Calculated properties

DFT-r2SCAN gives LaMgPd in P-62m, no. 189 a rms displacement at 298 K (La, c) of 0.106 Å, a rms displacement at 298 K (La, perpendicular to c) of 0.109 Å, a rms displacement at 298 K (Mg, c) of 0.119 Å, a rms displacement at 298 K (Mg, perpendicular to c) of 0.113 Å, a rms displacement at 298 K (Pd, c) of 0.111 Å and a rms displacement at 298 K (Pd, perpendicular to c) of 0.130 Å.
HSE06 with spin–orbit coupling predicts that hole-type charge carriers in ordered Mg0.25Cd0.75Te in Amm2, no. 38 has a highest power factor over relaxation time (300 K) of 6.3 ×10¹⁰ W/(m K² s), a highest power factor over relaxation time (600 K) of 18 ×10¹⁰ W/(m K² s) and a highest power factor over relaxation time (900 K) of 31 ×10¹⁰ W/(m K² s).
r²SCAN+U gives La2NiMnO6 in C2/m, no. 12 (remark: has imaginary modes) a most imaginary phonon frequency of -46 cm-1, a highest phonon frequency of 687 cm-1 and a highest longitudinal phonon frequency at gamma of 668 cm-1.
DFT-r2SCAN gives NiPt3 in P4/mmm, no. 123 a rms displacement along one axis at 298 K (Ni) of 0.071 Å and a rms displacement along one axis at 298 K (Pt) of 0.065 Å.
DFT-HSE06 gives BiO(NO3) in Aem2, no. 39 an electronic permittivity of 3.86, a refractive index of 1.96, a birefringence of 0.153, a reflectance below the gap of 0.106 and an electronic polarisability of 9.12 Å³ per formula unit.
DFT-r2SCAN gives BaCu(CO3)F2 in P63/m, no. 176 (at 300 K) a lattice thermal conductivity (a) of 1.9 W/(m K), a lattice thermal conductivity (b) of 1.9 W/(m K) and a lattice thermal conductivity (c) of 2.2 W/(m K).
DFT-r2SCAN predicts that La2Ti2O7 in Cmc21 has a theoretical non-polar reference's band gap of 2.85 eV.
r²SCAN+U+rVV10 gives chalcophanite (ZnMn3O7·3H2O) a rms displacement along one axis at 298 K (Zn) of 0.088 Å, a rms displacement along one axis at 298 K (Mn) of 0.065 Å, a rms displacement along one axis at 298 K (O) of 0.088 Å and a rms displacement along one axis at 298 K (H) of 0.216 Å.
HSE06 with spin–orbit coupling gives hole-type charge carriers in ordered Mg0.5Cd0.5O in R-3m, no. 166 a highest power factor over relaxation time (300 K) of 83 ×10¹⁰ W/(m K² s), a highest power factor over relaxation time (600 K) of 140 ×10¹⁰ W/(m K² s) and a highest power factor over relaxation time (900 K) of 170 ×10¹⁰ W/(m K² s).
DFT-r2SCAN predicts that D019 MoRh3 in P63/mmc has a mean on site force constant (Mo) of 196 N/m and a mean on site force constant (Rh) of 209 N/m.
HSE06 with spin–orbit coupling gives CB electrons in KTl in P63/mmc, no. 194 a highest power factor over relaxation time (with a coefficient of at least 100 microvolt per K, 300 K) of 5.3 ×10¹⁰ W/(m K² s).
DFT-r2SCAN predicts that Ti6Si2B in P-62m, no. 189 has a resistivity rise at 300 K of 0.41 % per K, a resistivity at 77 K of 2.3 μΩ cm, a resistivity of 8nm wire along best of three axes at 300 K of 19 μΩ cm, a current weighted mean free path at 300 K of 6.6 nm, a Drude lifetime at 300 K of 20 fs and an electronic thermal conductivity by Wiedemann Franz at 300 K of 26 W/(m K).
DFT-r2SCAN predicts that Na3AlAs2 in Ibam, no. 72 has a rms displacement at 298 K (As, a) of 0.118 Å, a rms displacement at 298 K (As, b) of 0.116 Å and a rms displacement at 298 K (As, c) of 0.113 Å.
HSE06 with spin–orbit coupling predicts that CB electrons in Cd2UO5 in C2/c, no. 15 (remark: The electrons are so heavy that they may hop rather than move in bands, which the calculation assumes) has a Seebeck coefficient at 900 K (doping 1e+18 per cm³) of -832 μV/K, a Seebeck coefficient at 900 K (doping 1e+19 per cm³) of -633 μV/K, a Seebeck coefficient at 900 K (doping 1e+20 per cm³) of -435 μV/K and a Seebeck coefficient at 900 K (doping 1e+21 per cm³) of -233 μV/K.
HSE06 with spin–orbit coupling gives electrons in ReO2F3 in P21/c (remark: The electrons are so heavy that they may hop rather than move in bands, which the calculation assumes) a Seebeck coefficient at 600 K (doping 1e+18 per cm³) of -839 μV/K, a Seebeck coefficient at 600 K (doping 1e+19 per cm³) of -640 μV/K, a Seebeck coefficient at 600 K (doping 1e+20 per cm³) of -442 μV/K and a Seebeck coefficient at 600 K (doping 1e+21 per cm³) of -242 μV/K.
DFT-r2SCAN predicts that LuNbO4 in P2/c, no. 13 (at 600 K) has a frequency below which heat is carried (50%) of 71 cm-1 and a frequency below which heat is carried (90%) of 408 cm-1.
DFT-r2SCAN gives Zr2CN in R-3m a superconducting gap of 0.36 meV, a gap spread of 31 %, a London penetration depth of 37 nm, a coherence length of 350 nm, a Sommerfeld coefficient with phonon enhancement of 3.5 mJ/(K² mol of formula units) and a states of both spins at Fermi level of 0.25 per eV per atom.
r²SCAN with spin–orbit coupling gives CB electrons in ordered AgSn0.5Ge0.5S2 in Pmn21, no. 31 a highest power factor over relaxation time (300 K) of 27 ×10¹⁰ W/(m K² s), a highest power factor over relaxation time (600 K) of 58 ×10¹⁰ W/(m K² s) and a highest power factor over relaxation time (900 K) of 72 ×10¹⁰ W/(m K² s).
HSE06 with spin–orbit coupling predicts that CB electrons in MgIn2SnAs4 in I-42m, no. 121 has a Seebeck coefficient at 900 K (doping 1e+18 per cm³) of -301 μV/K and a Seebeck coefficient at 900 K (doping 1e+19 per cm³) of -136 μV/K.
r²SCAN+rVV10 predicts that TlV3O6(SeO3)2 in P63, no. 173 (at 600 K) has a frequency below which heat is carried (50%) of 120 cm-1 and a frequency below which heat is carried (90%) of 514 cm-1.
DFT-HSE06 gives EuIr4In2Ge4 in I-42m, no. 121 an electronic permittivity of 19.1, a refractive index of 4.37, a birefringence of 0.356, a reflectance below the gap of 0.394 and an electronic polarisability of 43.0 Å³ per formula unit.
r²SCAN+rVV10 predicts that cubic BaCl2 has a rms displacement along one axis at 0 K (Ba) of 0.042 Å and a rms displacement along one axis at 0 K (Cl) of 0.061 Å.
HSE06 with spin–orbit coupling gives CB electrons in Mg(NO3)2 in Pa-3, no. 205 (remark: The electrons are so heavy that they may hop rather than move in bands, which the calculation assumes) a highest power factor over relaxation time (300 K) of 5.4 ×10¹⁰ W/(m K² s), a highest power factor over relaxation time (600 K) of 4.1 ×10¹⁰ W/(m K² s) and a highest power factor over relaxation time (900 K) of 3.5 ×10¹⁰ W/(m K² s).
r²SCAN+U gives ZrMoO4 in C2/m, no. 12 (at 300 K) a cubic forces at classical thermal displacements percent of harmonic of 14, a four phonon percent of heat carrying phonons scattering of 5 and a tunnelling percent of conductivity of 2.
r²SCAN+U+rVV10 gives Cs2KCoCl6 in Immm, no. 71 a rms displacement along one axis at 298 K (Cs) of 0.179 Å, a rms displacement along one axis at 298 K (K) of 0.130 Å, a rms displacement along one axis at 298 K (Co) of 0.119 Å and a rms displacement along one axis at 298 K (Cl) of 0.200 Å.
DFT-r2SCAN predicts that VS in P63/mmc, no. 194 has a volume of 15.7 Å³/atom. In experiments on it, the volume is 14.21 Å³/atom (diffraction).
r²SCAN with spin–orbit coupling predicts that hole-type charge carriers in Ba2SrB6O12 in R-3c, no. 167 has a Seebeck coefficient at 900 K (doping 1e+18 per cm³) of 776 μV/K, a Seebeck coefficient at 900 K (doping 1e+19 per cm³) of 578 μV/K, a Seebeck coefficient at 900 K (doping 1e+20 per cm³) of 379 μV/K and a Seebeck coefficient at 900 K (doping 1e+21 per cm³) of 176 μV/K.
r²SCAN with spin–orbit coupling predicts that electrons in KMgH3 in Pm-3m has a highest power factor over relaxation time (300 K) of 2.5 ×10¹⁰ W/(m K² s), a highest power factor over relaxation time (600 K) of 7.0 ×10¹⁰ W/(m K² s) and a highest power factor over relaxation time (900 K) of 13 ×10¹⁰ W/(m K² s).
DFT-r2SCAN predicts that Sr4GeSe5 in I4, no. 79 (remark: signs depend on the cell's orientation) has a second-harmonic coefficient (d33) of 20.5 pm/V and a second-harmonic coefficient (d31) of 7.03 pm/V.
DFT-r2SCAN gives RbUO3Cl in P21/m, no. 11 a mean phonon frequency (Rb) of 73 cm-1, a mean phonon frequency (U) of 146 cm-1, a mean phonon frequency (O) of 397 cm-1 and a mean phonon frequency (Cl) of 138 cm-1.
DFT-r2SCAN gives BeAl2SiN4 in I-42m a volume of 9.4 Å³/atom.
HSE06 with spin–orbit coupling gives SrZnPF in P4/nmm, no. 129 a undoped carriers of each sign (900 K) of 2.4e+15 per cm³.